{"compound": "CaBeO2", "space_group": "P3121", "method": "AFQMC on cohesion (against r2SCAN)", "cohesive energy correction ΔE_coh from AFQMC [eV per atom]": -0.16}
{"compound": "Na₄ZnAs₂", "space_group": "R3̄m", "method": "r2SCAN+rVV10", "formation energy from the elements [eV per atom]": -0.5}
{"compound": "YTi₆Cl₁₆", "space_group": "P3̄m1", "method": "r2SCAN+rVV10", "crystal density [g/cc]": 3.14, "energy above the convex hull of competing phases [meV per atom]": 44, "cohesive energy (E_coh) [eV per atom]": 4.39, "density of states at the Fermi level [per eV per atom]": 0.32}
{"compound": "lead manganite (PbMnO₃)", "space_group": "R3̄m", "system": "compare: structure", "method": "PBEsol against the same structure", "ΔE (PBEsol) with respect to the trial's reported lower-lying structure [meV per atom]": 41}
{"compound": "Hf₅TaOs₃Cu", "space_group": "P4/nmm", "method": "DFT-r2SCAN", "V/N [Å³/atom]": 17}
{"compound": "β-silicon tetrabromide", "experimental value": "volume = 33.91 Å³/atom (147 K, diffraction)", "method": "r2SCAN+D4", "V/N [Å³/atom]": 34}
{"compound": "YBS₃", "space_group": "Pna2₁", "method": "DFT-HSE06", "magnetic moment per atom [Bohr magnetons per atom]": 0.0}
{"compound": "PmTeCl", "space_group": "P4/nmm", "method": "DFT-HSE06", "remark": "4f levels left out", "theoretical band-gap energy [eV]": 1.0}
{"compound": "mercurous fluoride (HgF)", "space_group": "I4/mmm", "method": "r2SCAN+rVV10", "shear modulus μ [GPa]": 17, "Young's modulus E [GPa]": 47}
{"compound": "ScAg₂In", "space_group": "Fm3̄m", "method": "DFT-r2SCAN", "shear modulus μ [GPa]": 28, "Young's modulus E [GPa]": 77}
{"compound": "CrPuO₆", "space_group": "P4₂/m", "method": "r2SCAN+U", "V/N [Å³/atom]": 18}
{"compound": "GeTa₄O₁₂", "space_group": "I4̄", "method": "DFT-r2SCAN", "crystal density [g/cc]": 7.44, "energy above the convex hull of competing phases [meV per atom]": 3, "cohesive energy (E_coh) [eV per atom]": 6.97}
{"compound": "Li₂Co₃MnO₈", "space_group": "R3̄m", "method": "r2SCAN+U", "magnetic moment per atom [Bohr magnetons per atom]": 0.0}
{"compound": "Zn₂FeO₃", "space_group": "Cmc2₁", "method": "r2SCAN+U", "crystal density [g/cc]": 5.37, "energy above the convex hull of competing phases [meV per atom]": 35}
{"compound": "Ca₅Rh₉B₂Bi₂", "space_group": "P6̄m2", "method": "DFT-r2SCAN", "magnetic moment per atom [Bohr magnetons per atom]": 0.0}
{"compound": "LiCrS₂", "space_group": "R3̄m", "experimental value": "LiCrS2 (P-3m1): ordered moment = 2.26 μB (powder, for Cr, neutron diffraction)", "method": "DFT-r2SCAN", "maximum local magnetic moment [μ_B]": 2.80, "magnetization [T]": 0.00, "energy gain of the FM state over the most stable alternative spin configuration [meV per magnetic atom]": -1}
{"compound": "BeB₂O₄", "space_group": "I4̄2d", "method": "DFT-HSE06", "theoretical band-gap energy [eV]": 9.6}
{"compound": "As₂PoTe₂", "space_group": "Pnma", "method": "DFT-HSE06", "theoretical min. direct gap [eV]": 0.41}
{"compound": "Sc3Co", "space_group": "Cmcm", "method": "DFT-PBE", "formation energy from the elements [eV per atom]": -0.2}
{"compound": "Ba₂AuN", "space_group": "Fd3̄m", "method": "DFT-HSE06", "theoretical band-gap energy [eV]": 1.0}
{"compound": "BaCaIrH₅", "space_group": "P4/nmm", "method": "DFT-r2SCAN", "crystal density [g/cc]": 5.66, "energy above the convex hull of competing phases [meV per atom]": 17, "cohesive energy (E_coh) [eV per atom]": 3.55}
{"compound": "PtGa", "space_group": "P6₃/mmc", "method": "DFT-r2SCAN", "V/N [Å³/atom]": 17}
{"compound": "CaThBr₆", "space_group": "Pmma", "method": "r2SCAN+rVV10", "V/N [Å³/atom]": 29}
{"compound": "MgZnSbN₃", "space_group": "Cc", "method": "DFT-r2SCAN", "V/N [Å³/atom]": 13}
{"compound": "Ca₂BN₂(N₃)", "space_group": "P4/mmm", "method": "DFT-r2SCAN", "magnetic moment per atom [Bohr magnetons per atom]": 0.0}
{"compound": "LiAg₂FeF₆", "space_group": "Fm3̄m", "method": "DFT-HSE06", "magnetic moment per atom [Bohr magnetons per atom]": 0.0}
{"compound": "VSiO₄", "space_group": "I4₁/amd", "method": "DFT-r2SCAN", "shear modulus μ [GPa]": 118, "Young's modulus E [GPa]": 301}
{"compound": "RbEuBr₃", "space_group": "Pnma", "method": "DFT-r2SCAN", "formation energy from the elements [eV per atom]": -2.2}
{"compound": "AcFeMoO₆", "space_group": "P4/nmm", "method": "r2SCAN+U", "maximum local magnetic moment [μ_B]": 3.97, "magnetization [T]": 0.00, "energy gain of the FM state over the most stable alternative spin configuration [meV per magnetic atom]": -7}
{"compound": "K₃Ca₂Y₃Se₈", "space_group": "Pm", "method": "r2SCAN+rVV10", "remark": "the crystal is unstable", "ΔE for loss of solid elemental Se [eV per Se atom]": 4.03}
{"compound": "Mn2CrOsO6", "space_group": "R3", "method": "r2SCAN+U", "V/N [Å³/atom]": 11}
{"compound": "VICl", "space_group": "P2₁3", "method": "r2SCAN+U+rVV10", "crystal density [g/cc]": 4.82}